| crystal | space group | case | functional | remark | highest Γ-point phonon frequency [cm-1] | measured |
|---|---|---|---|---|---|---|
| γ-CuI | F-43m, cubic | at 2 GPa | DFT-LDA | without LO-TO splitting | 169 | CuI (F-43m) at ambient pressure: highest zone-centre phonon = 133 cm⁻¹ (single crystal, 80 K, Raman) |
| Sn2SiS2Se4 | P3m1, trigonal | on the lattice of Sn2GeS2Se4 | rVV10 | without LO-TO splitting | 396 | - |
| MoPt3 | I4/mmm | - | SevenNet-0 (machine-learned potential) | without LO-TO splitting | 111 | - |
| Sr2Sc2O5 | P4/mmm, tetragonal | - | r2SCAN+D3(BJ) | without LO-TO splitting | 789 | - |